With HSE, we obtain for Mg6O3SSe2 (P1, no. 1) (pressurized to 3 GPa) a theoretical energy band gap of 3.89 eV.
With evGW@r²SCAN, we obtain for O2Sn (I-4, no. 82) a theoretical energy band gap of 5.77 eV. In the lab, O2Sn (P42/mnm) shows a band gap of 3.5 eV (n-type electrode).
Calculations on Au2Ge2ScY (P3m1, no. 156) with r²SCAN yield a theoretical energy band gap of 0.00 eV.
With r²SCAN+rVV10, we obtain for Hf3Te2 (I4/mmm, no. 139) (uniaxially strained by +4.5% along [100], zero transverse strain) a theoretical energy band gap of 0.00 eV.
Calculations on CMg2Sc6 (Fm-3m, no. 225) (with the lattice vectors of Mg2Sc6O) with HSE yield a theoretical energy band gap of 0.00 eV.
With r²SCAN0, we obtain for MgO2Zn (Cmmm, no. 65) (under biaxial strain of +1.5% in the (001) plane) a theoretical energy band gap of 4.74 eV. When Mg0.5Zn0.5O (alloy) is measured, the band gap is 4.5 eV (film, metastable solid solution).
With ωB97X, we obtain for ScZrTaO6 (P42nm) a theoretical energy band gap of 10.26 eV.
Calculations on trigonal BaSi2 (P-3m1, no. 164) (pressurized to 4 GPa) with MS2 yield a theoretical energy band gap of 0.00 eV. Experiment gives BaSi2 (orthorhombic, BaSi2 type, Pnma) at ambient pressure a band gap of 1.3 eV (300 K, indirect; one of two listed values).
With r²SCAN50, we obtain for B2PSb (R3m, no. 160) a theoretical energy band gap of 2.96 eV.
Calculations on BaMnSn (P4/nmm) with HSE yield a theoretical energy band gap of 0.00 eV.
With r²SCAN+D3(BJ), we obtain for AgCa3 (P-6m2, no. 187) a theoretical energy band gap of 0.00 eV.
With PBEsol+DMFT, we obtain for TaFeIr2 (I-4m2) (on the lattice of CrFeIr2) a theoretical energy band gap of 0.00 eV.
With HSEsol, we obtain for GaLiSSe (I212121, no. 24) (under biaxial strain of +1.5% in the (001) plane, other dimensions fixed) a theoretical energy band gap of 3.58 eV.
With optB86b-vdW, we obtain for FrLuS2 (P63/mmc) a theoretical energy band gap of 2.01 eV.
With r²SCAN, we obtain for Al2As2GaSb (I-4m2, no. 119) a theoretical energy band gap of 1.37 eV.
Calculations on HfSe2Te2Zr (P-3m1, no. 164) (under biaxial strain of +1% in the (0001) plane, other dimensions fixed) with HSE12 yield a theoretical energy band gap of 0.00 eV.
With HISS, we obtain for CuHg2InTe4 (Cm, no. 8) a theoretical energy band gap of 0.77 eV.
Calculations on HfO8Sn3 (Pmmm, no. 47) with HSE yield a theoretical energy band gap of 3.43 eV.
With HSE, we obtain for SrCaCd4Se6 (C2) a theoretical energy band gap of 1.72 eV.
With r²SCAN, we obtain for Ti3VCN (Imm2) a theoretical energy band gap of 0.00 eV.
With LMBJ, we obtain for AlInPSb (Pmm2, no. 25) (under biaxial strain of -1% in the (001) plane) a theoretical energy band gap of 0.78 eV.
Calculations on CaCrF6In (P312, no. 149) with BLYP yield a theoretical energy band gap of 2.18 eV.
Calculations on MgTe (R-3m, no. 166) (under uniaxial strain of -1% in the [11-20] direction) with DSH yield a theoretical energy band gap of 3.40 eV. In the lab, unstrained MgTe (phase not stated) shows a band gap of 3.49 eV.
With DFT-LDA, we obtain for Bi2Sb2S2TeSe3 (Cm) a theoretical energy band gap of 0.51 eV.
Calculations on GeO4Si (Cc, no. 9) (under biaxial strain of +1.6% in the (001) plane, other dimensions fixed) with r²SCAN-L yield a theoretical energy band gap of 4.81 eV.
Calculations on AlB3P4 (R3m, no. 160) with HSE yield a theoretical energy band gap of 0.49 eV.
With GGA-PBEsol, we obtain for diamond cubic Si (Fd-3m, no. 227) a theoretical energy band gap of 0.46 eV. As measured, it has a band gap of 1.12 eV (diamond cubic, 300 K, absorptance spectroscopy with Tauc analysis).
Calculations on Hf4N2SnZn (P-6m2, no. 187) with r²SCAN yield a theoretical energy band gap of 0.00 eV.
With HSE, we obtain for Ga5NP4 (R3m, no. 160) a theoretical energy band gap of 0.31 eV.
With DD-r²SCANH, we obtain for chalcopyrite N2SiZn (under biaxial strain of -0.5% in the (001) plane) a theoretical energy band gap of 5.27 eV.
With HSE, we obtain for As3Sc4Se (Cmmm, no. 65) a theoretical energy band gap of 0.00 eV.
Calculations on BeSeTe4Zn4 (Imm2, no. 44) (under biaxial strain of -0.75% in the (001) plane) with vdW-DF3-opt1 yield a theoretical energy band gap of 1.25 eV.